Simulation summary

1. Nd8NiGa7O24 (space group P-1): r²SCAN+U volume 12 Å³/atom
2. delafossite copper(I) aluminate (space group No. 166), point defect K_i: the study of a defect (r²SCAN, against HSE06's band edges) defect's formation energy in mid-gap, under the growth that favours it 5.45 eV
3. orthorhombic NbO3Sr: r²SCAN+rVV10 density 5.85 g/cm³, energy above competing phases -7 meV/atom, cohesive energy 6.61 eV/atom, states at Fermi level 0.26 per eV per atom
4. Ni9O10Zn (space group No. 2): r²SCAN+U+rVV10 bulk modulus 217 GPa
5. ScHfNb2C4 (space group R3m): DFT (r2SCAN) shear modulus 189 GPa, Young's modulus 454 GPa
6. ditin trioxide (space group No. 148), point defect As_Sn: the study of a defect in HSE06 (with r²SCAN+rVV10's lattice and size correction) defect's donor level by HSE06, below the conduction-band bottom 1.48 eV, defect's acceptor level by HSE06, above the valence-band top 1.76 eV, defect's deepest level by HSE06, from the nearer band edge 1.48 eV
7. AsCu3Se4 (space group No. 121): HSEsol volume 21 Å³/atom
8. Lu3BC3 (space group Cmcm), (100) surface: DFT (r2SCAN) surface energy 1.2 J/m2
9. CoW (space group No. 194), (10-10) slab, non-spin-polarized: DFT (PBEsol) surface energy 3.5 J/m2
10. InSbSe3 (space group No. 36): rev-vdW-DF2 calculated band gap 0.2 eV; vs lab value: InSbSe3 (Pnma): band gap 0.92 eV (optical measurement)
11. NaHf3Te6 (space group P-3m1): rev-vdW-DF2 volume 29 Å³/atom
12. Ag4Sn (space group No. 87): r²SCAN+rVV10 bulk modulus 101 GPa